Calculated properties

AgSeF$_6$ (Fm$\bar{3}$m, no. 225) by DFT-HSE06 => lowest zone-center optical phonon frequency (negative if imaginary) 34.96 cm⁻¹
MgB$_2$S$_4$ (I4/m, no. 87) by r2SCAN+D3(BJ)-ATM => effective mass of electrons 0.61 m_e
NbAs (P4/nmm) by DFT-PBEsol => DOS near E$_F$ (about ±0.2 eV) 0.434 states/eV per atom, mean carrier speed at the Fermi energy 3.906 10⁵ m/s, intraband plasma frequency ω$_p$ (isotropic average) 4.050 eV, in-plane Drude plasma frequency 4.442 eV, ħω_p,c 3.120 eV, ρ$_{0λ}$ averaged over transport directions 16.40 10⁻¹⁶ Ω m²
L12 AuNi$_3$, fixed AuCu$_3$ cell by DFT-r2SCAN (remark: without LO-TO splitting) => highest optical phonon frequency at Γ 205 cm⁻¹
Mg$_2$Si$_2$As$_3$P (C2, no. 5) by PET-OMAD-S (machine-learned potential) => G$_{Hill}$ 26.60 GPa, Young's modulus E in the Hill approximation 69.98 GPa, highest Γ-point phonon frequency of the simulation cell 450.8 cm⁻¹, formation energy referenced to the I$\bar{4}$2d phases of MgSiP$_2$ and MgSiAs$_2$ 1.094 meV atom⁻¹, Poisson's ratio (Voigt–Reuss–Hill average) 0.315, speed of sound (longitudinal, polycrystalline) 5.461 km s⁻¹
ordered CSi$_{0.5}$Ge$_{1.5}$ (Imm2, no. 44) by rev-vdW-DF2 => DOS near E$_F$ (about ±0.2 eV) 0.163 states/eV per atom
LaPdZnGa2 (I-4m2) by DFT-PBEsol (remark: without LO-TO splitting) => highest optical phonon frequency at Γ 217 cm⁻¹
W$_2$SnS$_3$Se$_3$ (Cm, no. 8) by rVV10 (remark: without LO-TO splitting) => highest optical phonon frequency at Γ 353 cm⁻¹
Cs$_2$CdS$_2$ (Ibam, no. 72), (010)-plane biaxial strain: -0.8% by r2SCAN+D3(BJ)-ATM => average ε$_∞$ 3.779, zero-frequency electronic refractive index (directional average) 1.944
Al$_2$BAs$_3$ (I$\bar{4}$m2, no. 119), at 8 GPa by DFT-HSE06 => calculated E$_g$ (direct) 1.635 eV
D022 TaAl$_3$ by HISS => average volume per atom 15.5 Å³/atom; vs experiment: volume = 15.75 Å³/atom (293 K, diffraction)
CaCdAsH (P6$_3$mc, no. 186) by optB88-vdW => average volume per atom 20.7 Å³/atom
Na$_2$In$_2$Se$_3$Te (C2, no. 5) by r2SCAN+D3(BJ)-ATM => lowest zone-center optical phonon frequency (negative if imaginary) 45.77 cm⁻¹, average ε$_∞$ 5.133, zero-frequency electronic refractive index (directional average) 2.266
Ti$_6$Al$_3$C$_2$N (Cm, no. 8), (010)-plane biaxial strain: +1.2% by DFT-r2SCAN => DOS near E$_F$ (about ±0.4 eV) 0.434 states/eV per atom, strain energy 4.194 meV atom⁻¹, ⟨σ$_∥$⟩ (tension positive) 3.960 GPa
BaCaPI (R3m, no. 160) by GLLB-SC (remark: doubtful) => directionally averaged hole effective mass (harmonic mean) 1.044 m_e
NaNCO (R3m, no. 160) by TASK => calculated energy band gap 7.45 eV